compound; space group; system; experimental value; functional; remark; result
PtCoSr3O6; No. 9; -; -; PBE+U; -; net moment 0.27 μB per atom
titanium dioxide-II; No. 60; ε_[001] = +0.8%, uniaxial; unstrained TiO2 (P42/mnm): volume 10.39 Å³/atom (diffraction); Buckingham (force field); -; volume 10.0 Å³ per atom
wurtzite indium nitride; No. 186; -; -; DFT (LDA); -; lowest optical phonon at the zone centre (negative if imaginary) 84.71 cm⁻¹
Fe4Zn4CO; No. 47; -; -; DFT (PBEsol); -; net moment 0.97 μB per atom
Zn3S2Se; No. 156; P3m1 atomic arrangement with 17% mixed pairs; -; PET-OMat-S (machine-learned potential); -; volume 21.3 Å³ per atom
B2 ruthenium monosilicide; -; under 6 GPa; RuSi (P213) at ambient pressure: band gap 0.31 eV (activated resistivity); DFT (PBEsol); -; calculated band gap 0.00 eV
SnCuCaO4; No. 107; under 6 GPa; -; MACE-MPA-0 (machine-learned potential); -; volume 11.7 Å³ per atom
NbPI; No. 187; -; -; PW91; -; density of states within about 0.2 eV of the Fermi level 0.929 states/eV per atom
CsCl-type ZnMn; -; +1.6% (001) biaxial strain; -; optB88-vdW; -; net moment 0.00 μB per atom
AlInScN3; No. 12; -; -; vdW-DF2; -; energy of formation -1.01 eV per atom
antiperovskite Mn3GaC; Pm-3m; -; volume 11.83 Å³/atom (diffraction); WC; -; volume 10.8 Å³ per atom
K3P (potassium phosphide); No. 194; -; -; PBE0; -; calculated smallest direct gap 1.543 eV
SnPbRb2Br6; No. 123; -; -; HSE06@PBE; -; calculated band gap 1.64 eV
ordered Mg0.5Zn0.5S0.5Se0.5; No. 25; -; -; PW91+U; -; volume 23.1 Å³ per atom
Sr4AlSbO8; C2/m; -; -; DFT (PBE); -; mean electron mass 0.48 electron masses
InScYN3; No. 107; +2% (100) biaxial strain; -; PET-OMAD-S (machine-learned potential); -; "energy relative to the unstrained cell 10.66 meV/atom; mean in-plane stress, positive in tension 6.646 GPa"
CsGaF4; I-4m2; -; -; HSE06@PBE; -; calculated band gap 8.14 eV
VGa3O6; R3; -; -; DFT (r2SCAN); -; largest spin moment on one atom 1.840 μB
rocksalt lithium fluoride; -; under 5 GPa; LiF (Fm-3m) at ambient pressure: band gap 14.2 eV (single crystal, direct); GW (G₀W₀@PBE); -; calculated band gap 14.34 eV
ordered In0.75Ga0.25As; No. 25; +2% (001) biaxial strain, out-of-plane dimension fixed; -; DFT (PBEsol); -; "mean distance to the nearest neighbour 2.585 Å; shortest distance from Ga to its first shell of neighbours 2.508 Å; longest distance from Ga to its first shell of neighbours 2.549 Å"
CsCl-type AuMg; -; -; -; MACE-MPA-0 (machine-learned potential); -; "shear modulus (Hill average) 27.73 GPa; Young's modulus (Hill average) 74.05 GPa; elastic constant C11 91.94 GPa; elastic constant C12 66.23 GPa; elastic constant C44 46.10 GPa"
AlNaHg2As2; No. 72; -; -; DFT (PBE); -; "density 6.499 g/cm³; mean distance to the nearest neighbour 2.689 Å; lattice constant a 7.552 Å; lattice constant b 11.51 Å; lattice constant c 7.066 Å; mean distance from the Hg site to its 14 nearest neighbours 3.592 Å"
ScAlO3 (scandium aluminate); No. 15; under 12 GPa; -; HSEsol; -; calculated band gap 5.88 eV
ordered Ge0.5Si0.5O2; No. 82; -; -; DFT (PBEsol); doubtful; mean distance to the nearest neighbour 1.649 Å
L12 Pd3Ni; -; -; -; DFT (LDA); doubtful; net moment 0.33 μB per atom
NbO2 (niobium dioxide); No. 141; under 3 GPa; NbO2 (I41/a) at ambient pressure: volume 11.72 Å³/atom (diffraction); DFT (PBE); -; volume 11.8 Å³ per atom
HgZnPI; Pmm2; +2% biaxial strain in the (001) plane; -; DFT (PBEsol); -; volume 28.6 Å³ per atom
CdCu2O3; P3m1; +0.8% biaxial strain in the (0001) plane; -; DFT (PBEsol); -; "lattice constant a 3.295 Å; lattice constant c 16.16 Å; density 6.284 g/cm³; mean distance to the nearest neighbour 1.988 Å; shortest distance from O to its first shell of neighbours 1.911 Å; longest distance from O to its first shell of neighbours 2.193 Å"
HfWS3Te; No. 156; under 2 GPa; -; PBE+D3(BJ); -; density of states within about 0.2 eV of the Fermi level 0.387 states/eV per atom
γ-copper(I) iodide; -; +2% (111) biaxial strain, out-of-plane dimension fixed; unstrained CuI (F-43m): band gap 3.1 eV (approximate value); RPBE+U; -; calculated smallest direct gap 1.674 eV
MoSTe; -; two-dimensional structure; -; DFT (LDA); doubtful; electron affinity 3.51 eV
YRu3SnSi; P-6m2; +3.6% biaxial strain in the (0001) plane; -; PET-OMat-S (machine-learned potential); -; "energy relative to the unstrained cell 26.74 meV/atom; mean in-plane stress, positive in tension 5.916 GPa"